Simulation summary

When PtAuAgZn (P4mm) is calculated with HSE, the cell volume per atom is 16 Å^3/atom.
We ran rMS-RPBEl on Bi2O2Se (I4/mmm) and found that its cell volume per atom is 19 Å^3/atom. In experiments on it, the volume is 18.49 Å³/atom (diffraction).
When L12 MnNi3 (uniaxial strain ε = +1% along [110]) is calculated with PET-OMat-S (machine-learned potential), the cell volume per atom is 11 Å^3/atom. As measured, unstrained MnNi3 (Pm-3m) has a volume of 11.60 Å³/atom (diffraction).
We ran GGA-PBEsol on Mg2ZnO3 (P42/mmc) and found that its cell volume per atom is 15 Å^3/atom.
We ran r²SCAN on MnP-type PdSi (Pnma) (-3.6% uniaxial strain along [001]) and found that its cell volume per atom is 15 Å^3/atom. In experiments on unstrained PdSi (Pnma), the volume is 14.51 Å³/atom (diffraction).
When PbSe2 (I4/mcm) (+1.5% biaxial strain in the (001) plane) is calculated with r²SCAN, the cell volume per atom is 28 Å^3/atom.
We ran r2SCAN+D3(BJ)-ATM on wurtzite-kesterite Ag2ZnSiS4 and found that its cell volume per atom is 21 Å^3/atom.
When HfV3N4 (I4/mmm) is calculated with GGA-PBEsol, the cell volume per atom is 9 Å^3/atom.
We ran r2SCAN+rVV10 on Zr3TaSi4Te4 (I4mm) and found that its cell volume per atom is 22 Å^3/atom.
We ran r2SCAN+D3(BJ) on SrOF (C2/m) and found that its cell volume per atom is 16 Å^3/atom.
We ran SevenNet-l3i5 (machine-learned potential) on CaSnSeO6 (P312) and found that its cell volume per atom is 13 Å^3/atom.
When NaAlP2Se4S2 (P1) is calculated with PET-MAD-S 1.6+D3(BJ) (machine-learned potential), the cell volume per atom is 23 Å^3/atom.
When GeSi3 (I-42d) is calculated with GFN1-xTB (tight binding), the cell volume per atom is 23 Å^3/atom.
When AgZn2GaO4 (I-42m) is calculated with r²SCAN, the cell volume per atom is 13 Å^3/atom.
When Al5PSb4 (I-4) (+1.2% (001) biaxial strain) is calculated with LAK, the cell volume per atom is 29 Å^3/atom.
When half-Heusler LiZnSb is calculated with rSCAN, the cell volume per atom is 21 Å^3/atom.
We ran BEEF-vdW on BaPd2Zn (R-3m) and found that its cell volume per atom is 24 Å^3/atom.
We ran GGA-PBEsol on Ge (Cmcm) and found that its cell volume per atom is 19 Å^3/atom. When Ge (Fd-3m) is measured, the volume is 22.64 Å³/atom (298 K, diffraction).
When TaPtSi (P63mc) is calculated with SCAN+rVV10, the cell volume per atom is 15 Å^3/atom.
When CdZn2Te3 (P31m) is calculated with GGA-PBEsol, the cell volume per atom is 30 Å^3/atom.
We ran GGA-PBEsol on SrLa2CSn (P4/mmm) and found that its cell volume per atom is 28 Å^3/atom.
When Ni2CuAl3 (Cmmm) (at 20 GPa) is calculated with DFT-LDA, the cell volume per atom is 11 Å^3/atom.
When ZrNbN2 (Pmma) is calculated with PET-OMat-S (machine-learned potential), the cell volume per atom is 12 Å^3/atom.
When SrAu2GeSn (Imm2) is calculated with r2SCAN+rVV10, the cell volume per atom is 23 Å^3/atom.
When FeCd2 (Cmcm) is calculated with r²SCAN, the cell volume per atom is 18 Å^3/atom.
We ran HSE on Cs2SiP2 (Ibam) and found that its cell volume per atom is 34 Å^3/atom. In experiments on it, the volume is 32.66 Å³/atom (diffraction).
We ran PBE0 on Ba2CrSbO6 (Fm-3m) (+1.5% (111) biaxial strain) and found that its cell volume per atom is 13 Å^3/atom.
When LaTaN2O (Ima2) is calculated with SG4, the cell volume per atom is 13 Å^3/atom.
When SrCaI4 (Cmmm) is calculated with r²SCAN, the cell volume per atom is 46 Å^3/atom.
We ran HSE on MgTlBiCl6 (P312) (-1.2% (11-20) biaxial strain) and found that its cell volume per atom is 32 Å^3/atom.
We ran PET-OMAD-S (machine-learned potential) on TaNbCo4Al6 (I4/mmm) (+0.5% (100) biaxial strain) and found that its cell volume per atom is 13 Å^3/atom.
We ran HSE06+D3(BJ) on Y2H2SeS3 (Pm) (uniaxial strain ε = -0.75% along [010]) and found that its cell volume per atom is 21 Å^3/atom.